Simulation summary

Ti2TaNbGe2 in P-4m2, #115, constrained to the Sc2TaNbGe2 lattice / HISS+SOC / calculated energy gap 0.0 eV
MoN2 in P63/mmc / r2SCAN (remark: without LO-TO splitting) / highest-frequency Γ mode without LO–TO splitting 1127 1/cm
AuCrS2 in R-3m, #166 / r2SCAN / average volume per atom 19 Å³ per atom [observed: AuCrS2 (R3m): volume = 18.78 Å³/atom (diffraction)]
In3GaTe2Se2 in R3m, +1.5% shear strain between [1-100] and [11-20] / rVV10 (remark: without LO-TO splitting) / highest-frequency Γ mode without LO–TO splitting 223 1/cm
Ga4P3Sb in I-42m, #121 / r2SCAN / average volume per atom 22 Å³ per atom
RhAg5 in P4/mmm, #123 / HSEsol / average volume per atom 16 Å³ per atom
BaMg2PAs in P3m1 / HSE06 / calculated minimum vertical band gap 2.399 eV
CaTi2O5 in C2, #5 / r2SCAN / formation energy per atom -3.4 eV/atom